First-principles data

Within SevenNet-0 (machine-learned potential), CdZnSnO4 [Imma] is found to have an arithmetic mean of the Voigt and Reuss shear moduli of 43.86 GPa and an E_VRH of 117.7 GPa.
the lanthanum manganese tin oxide La2MnSnO6 [C2/m, monoclinic] was studied in AM05, where its net spin moment equals 0.50 μB per atom.
Within PBE+D3(BJ), Ga4Te2SeS [P3m1] (remark: doubtful: the gap is so narrow that the bands may be inverted) is found to have a me* of 0.11 m_e.
Within WC, the Li-In-Ga-Bi compound Li4In2GaBi [R-3m, rhombohedral] (remark: doubtful) is found to have an electronic DOS in a window of about ±0.2 eV centered on the Fermi energy of 0.321 states/eV per atom.
the hafnium zirconium titanium nitride HfZrTi2N4 [F222, orthorhombic] was studied in PW91, where its electronic DOS in a window of about ±0.4 eV centered on the Fermi energy equals 0.406 states/eV per atom.
manganese gallium nitride (Mn3GaN) [Pm-3m, cubic] was studied in PBEsol, where its average volume per atom equals 10.3 Å³ per atom. In experiments on it, the volume is 11.85 Å³/atom (diffraction).
Within PBE, palladium (Pd) [Fm-3m, cubic] is found to have an electronic DOS in a window of about ±0.2 eV centered on the Fermi energy of 2.245 states/eV per atom and an average band velocity magnitude at EF of 2.729 10⁵ m/s.
Within PET-MAD-S 1.6 (machine-learned potential), ZrSi4C5 [Imm2, orthorhombic] is found to have an arithmetic mean of the Voigt and Reuss shear moduli of 119.3 GPa and an E_VRH of 296.7 GPa.
Within PET-MAD-S 1.6 (machine-learned potential), orthorhombic distrontium silicide (under biaxial strain of -1.5% in the (010) plane) is found to have a ΔE vs. the undeformed cell of 2.746 meV atom⁻¹ and an average in-plane stress (tensile positive) of -0.872 GPa.
Within PBE, the lanthanum niobium silicide LaNbSi2 [Pmn2_1, orthorhombic] is found to have a calculated band gap of 0.00 eV.
ZrTiSe4 [P-4m2] (at 1 GPa) was studied in PBE, where its average volume per atom equals 23.1 Å³ per atom. When ZrTiSe4 (P2/m) at ambient pressure is measured, the volume is 23.13 Å³/atom (diffraction).
Within r2SCAN, ThB6 [Pm-3m] (+1.6% biaxial strain in the (001) plane, other dimensions held) is found to have a calculated band gap of 0.00 eV. As measured, unstrained ThB6 (CaB6 type, Pm-3m) has a band gap of 0 eV (a metal, no gap).